DFT results

Crystal, Space group, System, Theory, Remark, Result, experiment
HfWO4, "P2/c, no. 13", -, DFT-PBE, -, density 9.885 g cm⁻³; mean nearest-neighbour distance 2.028 angstrom; a-axis length 4.920 angstrom; length of lattice vector b 5.773 angstrom; unit-cell edge length c 5.056 angstrom; angle β between the conventional lattice vectors a and c 94.12 °, -
Mo3W, "C2/m, no. 12", -, DFT-r2SCAN, -, DOS within ~0.2 eV of EF 0.505 states/eV per atom, -
ZnCdSSe, "Pmc2_1, no. 26", under uniaxial strain of -1.2% in the [010] direction, MACE-MPA-0 (machine-learned potential), -, V/N 24.8 Å³ per atom, -
normal spinel SnMg2O4, "Fd-3m, no. 227", under 5 GPa pressure, DFT (LDA), -, calculated Eg 2.62 eV, -
ZrSiC2, "R3m, no. 160", under uniaxial strain of +1.5% in the [0001] direction, PET-MAD-S 1.6+D3(BJ) (machine-learned potential), -, strain energy per atom 2.698 meV/atom; uniaxial tensile stress (negative in compression) 4.420 GPa, -
RhCo4Ni, P3m1, at 4 GPa, PET-OMat-S (machine-learned potential), -, V/N 11.3 Å³ per atom, -
rutile TiO2, P42/mnm, "-2.4% uniaxial strain along [001], other dimensions held", DFT-r2SCAN, -, orientationally averaged effective hole mass (harmonic average) 3.367 m₀; strain energy per atom 10.12 meV/atom; uniaxial tensile stress (negative in compression) -13.32 GPa, "unstrained TiO2 (anatase, I41/amd): hole mass = 0.8 m_e (298 K)"
InAgI2, -, "two-dimensional crystal, uniaxially strained by -1.6% along a shortest lattice vector", LAK, -, calculated minimum direct band gap 2.561 eV, -
InAlN2, P3m1, -0.75% biaxial strain in the (0001) plane, DFT (LDA), -, strain along the (0001) plane normal 0.439 %, -
Al3GaIn2P6, "P-4m2, no. 115", "ε_biax = -3% in the (110) plane, all other strains zero", DFT-PBE, -, calculated Eg 1.37 eV, -
monoclinic Nb6C5, -, -, DFT-PBE, -, DOS within ~0.4 eV of EF 0.345 states/eV per atom, -
VFeO3, "R3c, no. 161", "ε_biax = +3% in the (0001) plane, all other strains zero", DFT-r2SCAN, -, mean nearest-neighbour distance 1.995 angstrom; shortest Fe–neighbor distance in the first coordination shell 2.020 angstrom; d_max from Fe to its first coordination shell 2.211 angstrom, -
αII-VPO5, -, -, DFT-PBE, doubtful: it includes the strain energy of another functional's geometry, total energy with respect to the C2/c structure -67.54 meV/atom, -
NbTaN2, "Pmmn, no. 59", under 2.5 GPa pressure, DFT-PBE, -, V/N 10.7 Å³ per atom, -
Zn2SeTe, "R3m, no. 160", under uniaxial strain of +2% in the [0001] direction, SevenNet-0 (machine-learned potential), -, V/N 26.8 Å³ per atom, -
WZrO5, "I4mm, no. 107", under 3 GPa pressure, DFT-PBEsol, -, change in cell volume -2.283 %, -
PbSe, "Cmcm, no. 63", under uniaxial strain of +1.2% in the [100] direction, DFT (LDA), -, lowest ω_opt(Γ) (< 0 if imaginary) 33.11 cm^-1, -
CdS, P63mc, on the lattice of CdSe, MACE-MPA-0 (machine-learned potential), -, bulk modulus K 25 GPa, unstrained CdS (P63mc): bulk modulus = 59 GPa
L12 Ir3Hf, -, -, WC, -, DOS within ~0.2 eV of EF 0.722 states/eV per atom; avg. Fermi velocity vF 4.829 10⁵ m/s, -
cubic ZrO2, Fm-3m, -, GW (G₀W₀@PBE), -, calculated Eg 4.72 eV, "band gap = 5.8 eV (cubic fluorite, indirect)"
rock-salt YSb, -, -, DFT-PBEsol, -, DOS within ~0.2 eV of EF 0.149 states/eV per atom; Tm 2189 K; avg. Fermi velocity vF 7.427 10⁵ m/s, melting point = 2583 K (congruent melting)
VSnZrSe6, P3m1, -, DFT-PBE, doubtful: it includes the strain energy of another functional's geometry, E_f -0.72 eV per atom, -
Al2InScO6, "P-3m1, no. 164", -, DFT-PBE, -, Debye characteristic temperature from elastic data 669.3 K, -
layered LiCoO2, R-3m, -1.5% biaxial strain in the (11-20) plane, AM05, -, electron effective mass 1.53 m₀, -